First-principles data

SevenNet-l3i5 (machine-learned potential) run on HfTi3N4 [Pm-3m] finished: heat of formation = -1.75 eV/atom
DFT (PBEsol) run on ZnAl₂O₄ spinel, -2.4% [001] uniaxial strain finished: calculated lowest direct band-gap energy E_dir = 3.899 eV
PBE+D3(BJ) run on MoSeTe [P6₃mc], (0001)-plane biaxial strain: +0.5% finished: (0001) out-of-plane strain = -0.219 %
DFT (PBEsol) run on Fe₅Co₂PdNi₂ [P4/mmm] finished: average volume per atom = 11.5 A^3/atom
r2SCAN meta-GGA run on TiZrO4 [Cmmm] finished: hole effective mass m_h* harmonically averaged over directions = 1.958 mₑ
Stillinger-Weber (force field) run on wurtzite ZnS, biaxially strained by -1.5% in the (0001) plane, cell otherwise fixed finished: strain energy E_s = 5.778 meV/atom, average of the two in-plane principal stresses (tension taken as positive) = -3.492 GPa
Stillinger-Weber (force field) run on cubic HgTe [F4̄3m], +1.6% [110] uniaxial strain finished: average volume per atom = 33.9 A^3/atom [measured: unstrained HgTe (F-43m): volume = 33.70 Å³/atom (diffraction)]
DFT-LDA run on ordered PbZr₀.₅Ti₀.₅O₃ [R3m] finished: hole effective mass m_h* harmonically averaged over directions = 0.621 mₑ
r2SCAN meta-GGA run on SnSi₂CGe₂ [P3m1], (0001)-plane biaxial strain: -1% finished: strain energy E_s = 2.832 meV/atom, average of the two in-plane principal stresses (tension taken as positive) = -2.373 GPa
DFT (PBEsol) run on Sc₂O₃ [C2/m] finished: average volume per atom = 11.9 A^3/atom [measured: Sc2O3 (Ia-3): volume = 11.89 Å³/atom (296 K, diffraction)]
r2SCAN meta-GGA run on B₂NP [P3m1] finished: heat of formation = -0.28 eV/atom
DFT (PBE) run on ordered BaZr₀.₅Ti₀.₅O₃ [P4mm], (001)-plane biaxial strain: -3.6% (remark: doubtful) finished: hole effective mass m_h* harmonically averaged over directions = 1.562 mₑ
DFT (PBE) run on ordered Ta₀.₅Nb₀.₅N [C2/m], -2.4% [100] uniaxial strain finished: density of states within about 0.2 eV of the Fermi energy = 0.357 states/eV per atom, uniaxial stress (tension positive) = -7.147 GPa
HSE06 hybrid DFT run on PbSnO₃ [Pm3̄m], in the unit cell of PbTiO₃ finished: calculated lowest direct band-gap energy E_dir = 4.141 eV [measured: unstrained PbSnO3 (Fd-3m): band gap = 2.8 eV (powder, UV-vis diffuse reflectance)]
r2SCAN meta-GGA run on NbSnS3Se [P3m1] (remark: doubtful: it includes the strain energy of another functional's geometry) finished: heat of formation = -0.74 eV/atom
DFT-LDA run on CdPtH₆ [R3̄], under 6 GPa pressure finished: average volume per atom = 7.7 A^3/atom
PET-OMat-S (machine-learned potential) run on TiMn₃O₆ [R3] finished: stiffness matrix element C44 = 52.82 GPa, polycrystalline Poisson's ratio ν (Hill average) = 0.317, speed of sound (longitudinal, polycrystalline) = 7.081 km s⁻¹, aggregate shear-wave velocity V_S = 3.663 km s⁻¹, Debye temperature derived from elastic moduli = 548.6 K
PET-OMat-S (machine-learned potential) run on HfZr₂NbO₈ [I4̄2m] finished: lowest Γ-point phonon frequency excluding acoustic modes (imaginary reported as negative) = 39.74 1/cm
DFT (PBEsol) run on Bi₂MnFeO₆ [R3] finished: density of states within about 0.2 eV of the Fermi energy = 0.409 states/eV per atom, spin polarization ratio near the Fermi energy = -96.55 %, largest atomic spin magnetic moment = 3.470 μB
vdW-DF-cx run on ordered W₀.₅Mo₀.₅N [Pmm2], -1.5% [100] uniaxial strain finished: calculated VBM–CBM gap = 0.00 eV
DFT (PBEsol) run on InTlBi2 [P3m1], at 1.5 GPa finished: calculated VBM–CBM gap = 0.00 eV
SevenNet-l3i5+D3(BJ) (machine-learned potential) run on YLuO₃ [P3m1] finished: stiffness matrix element C44 = 83.36 GPa, polycrystalline Poisson's ratio ν (Hill average) = 0.368, speed of sound (longitudinal, polycrystalline) = 5.085 km s⁻¹, aggregate shear-wave velocity V_S = 2.326 km s⁻¹, Debye temperature derived from elastic moduli = 331.5 K
DFT (PBEsol) run on ZrSi₂N₄ [R3m], biaxially strained by +3.6% in the (0001) plane, cell otherwise fixed finished: static ε_r = 39.0
SevenNet-l3i5 (machine-learned potential) run on BaBiS₂Br [I4mm] (remark: doubtful: it relaxed to a cell whose proportions differ from the given one's by over 8%) finished: heat of formation = -1.13 eV/atom